r²SCAN50 predicts that the lithium gold chloride LiAuCl2 (R-3m) has a theoretical smallest direct gap of 7.915 eV. PBEsol predicts that Na2PbHfSe4 (P2/m) has a formation energy of -1.1 eV per atom. PBEsol predicts that barium iron tantalate (Fm-3m) (spins parallel) has a lattice constant a of 8.077 Å, a density of 7.656 g/cm³ and a mean distance to the nearest neighbour of 2.172 Å. PBEsol gives intermetallic Zr2Nb5 (I4/mmm) a volume of 19 Å³ per atom. As measured, SrGa2O4 (P21/c) has a volume of 14.42 Å³/atom (diffraction). SevenNet-0 (machine-learned potential) predicts that strontium gallate (Pnma) has a volume of 11 Å³ per atom. Measurements on unstrained ZnSnP14 (Pnma) find a band gap of 1.6 eV. r²SCAN0 predicts that the zinc tin phosphide ZnSnP14 (Pnma) (-1.5% uniaxial strain along [010]) has a theoretical smallest direct gap of 2.724 eV. PBEsol gives GaAlPSb (P3m1) a formation energy of -0.2 eV per atom. HSE06 predicts that the magnesium nickel oxide Mg5Ni3O8 (R-3m) (spins 120° order) has a theoretical smallest direct gap of 5.097 eV, a largest spin moment on one atom of 1.708 μB and an energy relative to the parallel start of 9.490 meV per Ni atom. r²SCAN predicts that the titanium vanadium germanide TiVGe4 (F222) (+2.4% biaxial strain in the (001) plane, other dimensions held) has a mean distance to the nearest neighbour of 2.607 Å, a shortest distance from Ti to its first shell of neighbours of 2.605 Å and a longest distance from Ti to its first shell of neighbours of 2.909 Å. MACE-MPA-0 (machine-learned potential) predicts that the potassium rhodium oxide K3RhO4 (I4/mmm) has a bulk modulus of 35 GPa. GFN1-xTB (tight binding) predicts that S2Se3TeW3 (Cm) (+4.5% shear strain between [100] and [010]) (remark: doubtful: it relaxed to a cell whose proportions differ from the given one's by over 8%) has an electron effective mass of 0.53 electron masses. r²SCAN+D3(BJ) gives xenon (P6_3/mmc) (at 3 GPa) an electron effective mass of 0.32 electron masses. HSE06 predicts that the zinc tin mercury sulfide Zn3SnHg2S6 (P1) has a theoretical band gap of 1.4 eV. HISS gives C14H26PdO6 (P-1) (remark: doubtful) an electron effective mass of 3.20 electron masses. WC gives strontium yttrium ruthenate (C2/m) a formation energy of -2.5 eV per atom. CAM-B3LYP gives tritin octafluoride (P2_1/c) a theoretical smallest direct gap of 7.655 eV. PET-OMat-S (machine-learned potential) gives La2Ru2Al2C (C2/m) a formation energy of -0.5 eV per atom. Experiment gives unstrained SnSe (orthorhombic Pnma (layered, black-phosphorus-like)) a hole mass of 0.2 m_e (Shubnikov-de Haas oscillations). vdW-DF-C09 predicts that alpha-tin selenide (-1.5% uniaxial strain along [001]) has a hole mass (harmonic mean over directions) of 0.303 m_e. Experimentally, BeO (bromellite, P63mc) has a highest zone-centre phonon of 1097 cm⁻¹ (Raman). Tersoff (force field) predicts that beta-beryllium oxide (remark: without LO-TO splitting) has a highest zone-center phonon of 1981 cm⁻¹. r²SCAN+SOC predicts that the zirconium telluride Zr2Te (Cmcm) has a density of states within about 0.2 eV of the Fermi level of 0.576 states/eV per atom. LDA predicts that CCl3F3Sn (C2/m) (remark: doubtful: it includes the strain energy of another functional's geometry) has a formation energy of -1.3 eV per atom. r²SCAN predicts that Cl4GeRb2 (C2/m) has a volume of 29 Å³ per atom. PET-OMat-S (machine-learned potential) gives intermetallic MoCr4Zn (F-43m) a longitudinal speed of sound in a polycrystal of 6.544 km/s, a transverse speed of sound in a polycrystal of 3.458 km/s and an elastic Debye temperature of 491.4 K. WC gives Ag6BrClO2 (Cmmm) (remark: without LO-TO splitting) a highest zone-center phonon of 418 cm⁻¹. In the lab, unstrained C6H8O4 (P1) shows a volume of 9.21 Å³/atom (293 K, diffraction). PET-OMAD-S+D3(BJ) (machine-learned potential) predicts that C6H8O4 (P1) (+2.4% biaxial strain in the (010) plane) has a volume of 9 Å³ per atom. optB86b-vdW gives intermetallic TiNb2WCo2 (I4mm) (+3% biaxial strain in the (001) plane) a density of states within about 0.4 eV of the Fermi level of 1.175 states/eV per atom. LDA predicts that NiZn13 (C2/m) has a density of states within about 0.4 eV of the Fermi level of 0.203 states/eV per atom. PBEsol predicts that the cobalt iron nickel sulfide Co2FeNiS6 (R3) has a lattice constant a of 5.633 Å, a lattice constant c of 14.80 Å, a density of 5.202 g/cm³, a mean distance to the nearest neighbour of 2.183 Å, a shortest distance from Co to its first shell of neighbours of 2.176 Å and a longest distance from Co to its first shell of neighbours of 2.271 Å. r²SCAN+D3(BJ) gives the copper cadmium gallium sulfide CuCdGaS3 (Cm) a volume of 20 Å³ per atom. AM05 predicts that Li2LaSi2 (P4/mmm) has a theoretical band gap of 0.0 eV. HSEsol predicts that Ba2O6SeZn (Fm-3m) (+2.4% uniaxial strain along [001], other dimensions held) has a theoretical smallest direct gap of 0.916 eV. MACE-MPA-0 (machine-learned potential) predicts that intermetallic Pd3Au4 (Immm) has a volume of 17 Å³ per atom.